Computed values

r2SCAN run on Fe4AlGa3Ge4 in I4mm finished: volume per atom = 14 Å³ per atom
LDA run on cubic NbRh in Pm3̄m, #221 finished: volume per atom = 15 Å³ per atom [experiment: NbRh (P4/mmm): volume = 15.38 Å³/atom (diffraction)]
GFN1-xTB (tight binding) run on wurtzite AlP in P63mc, at 1.5 GPa finished: volume per atom = 21 Å³ per atom
HISS run on tetragonal CuTl₃P₂Te₂ in P4̄m2, #115 finished: volume per atom = 29 Å³ per atom
MACE-MPA-0 (machine-learned potential) run on NdOF in P4/nmm finished: volume per atom = 13 Å³ per atom [experiment: NdOF (R-3m): volume = 14.74 Å³/atom (diffraction)]
PBEsol run on ScAlPAs in R3m finished: volume per atom = 24 Å³ per atom
PBEsol run on tetragonal AgBPbO₄ in I4̄, #82 finished: volume per atom = 14 Å³ per atom
HSE06 run on hexagonal ZrNiSn in P6₃mc, #186 finished: volume per atom = 18 Å³ per atom [experiment: ZrNiSn (F-43m): volume = 18.91 Å³/atom (diffraction)]